DFT results

AgVO3 in P1, Zn substituting for Ag (site 2 of 4), 1 in 8 by DFT-r2SCAN → total magnetization of the cell 1 Bohr magnetons, highest spin moment of any atom 0.663 Bohr magnetons
ZnP<sub>2</sub> (zinc diphosphide) in Pna2<sub>1</sub> by MACE-MPA-0 (machine-learned potential) → bulk elastic modulus 75 GPa [measured: ZnP2 (P43212): bulk modulus 62.91 GPa (listed as experimental)]
CoAuIn<sub>3</sub> in P3m1, neutral antisite cobalt on the indium sublattice (Co<sub>In</sub>) (8-fold site), simulation box of 30 atoms by DFT-PBEsol → spin polarization near the Fermi level -20.84 %, total magnetization of the cell 3.06 Bohr magnetons, highest spin moment of any atom 1.867 Bohr magnetons
Mo<sub>3</sub>S<sub>2</sub>SeTe<sub>3</sub> in Cm, two-dimensional (2D) nanosheet, 2 layers thick by optB86b-vdW (remark: doubtful) → electron affinity 4.75 eV
InAl<sub>2</sub>(11-20) surface in P-3m1, 7.5 Å thick by DFT-PBEsol → theoretical band gap E<sub>g</sub> 0.00 eV
K2NiBr5 in I4mm, Se substituting for Br (5-fold site), 1 in 20 by DFT-HSE06 (remark: doubtful) → theoretical largest gap near E<sub>F</sub> 0.872 eV
ordered ZnSn<sub>0.5</sub>Si<sub>0.5</sub>N<sub>2</sub> in I-4, substitutional bismuth on the tin site (Bi<sub>Sn</sub>), 1 of 5 replaced by MACE-MPA-0 (machine-learned potential) → substitutional energy 2.19 eV
ZnAl2O4 spinel in Fd-3m, Ir substituting for Zn, 1 in 8 by DFT-r2SCAN (remark: doubtful) → highest spin moment of any atom 1.766 Bohr magnetons
Pt<sub>2</sub>Sn<sub>3</sub> in R-3c, substitutional bismuth on the tin site (Bi<sub>Sn</sub>), 1 of 18 replaced by DFT-r2SCAN → density of states within about 0.4 eV of the Fermi energy 0.380 states/eV per atom
BiTaO<sub>4</sub> (bismuth orthotantalate) in Cm by WC → theoretical band gap E<sub>g</sub> 2.82 eV [measured: BiTaO4 (phase not stated): band gap 2.7 eV]
Mn<sub>2</sub>ZrWO<sub>8</sub>(010) surface in Cmmm, 3.5 Å thick by DFT-PBEsol (remark: not the ground state) → electron affinity 5.82 eV
MgGa<sub>2</sub>, (0001) slab, ~10 Å thick, outermost Ga replaced by In by DFT (LDA) → E<sub>vac</sub> − E<sub>F</sub> 4.31 eV